DFT results

B5N3PAs in Imm2, +1.5% shear deformation between [001] and [100] by DFT-PBEsol (remark: doubtful: the cell may not be fully relaxed) → calculated lowest direct bandgap 0.199 eV
wurtzite InP, under uniaxial strain of -0.8% in the [11-20] direction by hybrid DFT (HSE06) → calculated lowest direct bandgap 1.416 eV, E_strained − E_unstrained 0.495 meV per atom, tension-positive uniaxial stress -0.774 GPa [measured: InP (wurtzite, P63mc): band gap 1.49 eV (nanostructure, 10 K, transient Rayleigh scattering)]
Y2C3N6 in C2/m, -4.5% (001) biaxial strain by HISS → calculated lowest direct bandgap 4.184 eV, E_strained − E_unstrained 31.31 meV per atom, mean in-plane normal stress in the tension-positive convention -9.517 GPa
Sn2ZrS3Se3 in P3m1, -0.5% (0001) biaxial strain by HSE06+D3(BJ) → calculated lowest direct bandgap 1.450 eV, E_strained − E_unstrained 0.579 meV per atom, mean in-plane normal stress in the tension-positive convention -0.819 GPa
ordered Mg0.2Cd0.6Hg0.2Se in R3m by optB88-vdW → calculated lowest direct bandgap 0.153 eV
Tl2SCl4IBr in I4mm, at the lattice parameters of Cs2SCl4IBr by evGW@r2SCAN → calculated lowest direct bandgap 3.990 eV
KFrF2 in R-3m, under biaxial strain of -3.6% in the (0001) plane, other dimensions fixed by CAM-B3LYP → calculated lowest direct bandgap 10.47 eV
NbSrNO2 in P4mm, +1.5% shear deformation between [100] and [001] by QSGW → calculated lowest direct bandgap 4.163 eV [measured: unstrained NbSrNO2 (alloy, I4/mcm): band gap 1.9 eV (optical absorption edge)]